First-principles data

Ti2GaN (R3m) (on the lattice of Ti2AlN) was studied in DFT-HSE06, where its mean density of states in a window of roughly ±0.2 eV centred on EF equals 0.322 states/eV per atom and its average vF equals 4.633 10⁵ m/s. Pd3FeAg2 (P4/mmm) was studied in WC, where its mean density of states in a window of roughly ±0.4 eV centred on EF equals 0.666 states/eV per atom, its spin polarization P close to the Fermi level equals -47.30 % and its maximum local spin moment equals 3.182 Bohr magnetons. Hg4BeS4Se (R3m) was studied in MACE-MPA-0 (machine-learned potential), where its atomic volume equals 25.0 Å³ per atom. NaIF6 (R-3) was studied in DFT-r2SCAN (remark: doubtful), where its average electron effective mass equals 2.62 mₑ. Within DFT-r2SCAN, RbKCaSnO4 (P2/m) is found to have a calculated density of 4.700 g/cm^3, a ⟨dNN⟩ of 2.304 Å, a unit cell dimension a of 5.872 Å, a b-axis length of 3.345 Å, a c of 6.516 Å and a lattice angle β of the conventional cell of 106.5 °. elpasolite cesium lithium lanthanum chloride was studied in DFT-PBEsol, where its lowest zone-center optical phonon frequency (negative if imaginary) equals 17.86 cm⁻¹. Within DFT-r2SCAN, SrSiP2 (#122) is found to have a mh* (harmonic average over directions) of 0.423 mₑ and an ω_max(Γ) of the simulation cell of 489.0 cm⁻¹. CoAgSn2 (#164) was studied in DFT-r2SCAN, where its theoretical energy gap equals 0.00 eV. Within DFT-r2SCAN, Ca2ReNi2 (#12) (on the lattice of Ca2MnNi2) is found to have a mean density of states in a window of roughly ±0.4 eV centred on EF of 0.866 states/eV per atom and an ω_max(Γ) of the simulation cell of 238.4 cm⁻¹. Within PET-MAD-S 1.6 (machine-learned potential), ordered Cd0.25Zn0.75Se0.25Te0.25S0.5 (#38) is found to have a polycrystalline shear modulus in the Voigt-Reuss-Hill approximation of 25.27 GPa, an isotropic Young's modulus in the Voigt–Reuss–Hill (VRH) scheme of 66.32 GPa, an ω_max(Γ) of the simulation cell of 291.6 cm⁻¹, a formation energy referenced to the Amm2 phases of CdZn3SeTe3 and CdZn3SeS3 of 5.909 meV/atom, a Poisson's ratio from the Hill-averaged bulk and shear moduli of 0.312 and a polycrystalline longitudinal sound velocity of 4.289 km s⁻¹. ZrTa3Si2 (#42) was studied in PET-OMat-S (machine-learned potential), where its bulk elastic modulus equals 182 GPa. Within DFT-PBEsol, aluminium niobate (AlNbO4) (#18) is found to have a lowest zone-center optical phonon frequency (negative if imaginary) of 129.6 cm⁻¹, a mean high-frequency relative permittivity of 5.521, a mean κ_lat (T = 300 K) of 5.523 W/(m K), an average κL at room temperature (isotopically pure) of 5.524 W/(m K) and a directionally averaged long-wavelength refractive index of 2.350. Experimentally, AlNbO4 (C2/m) has a thermal conductivity of 2 W/(m K) (polycrystal, 90.6% dense, 298 K, laser flash with DSC heat capacity).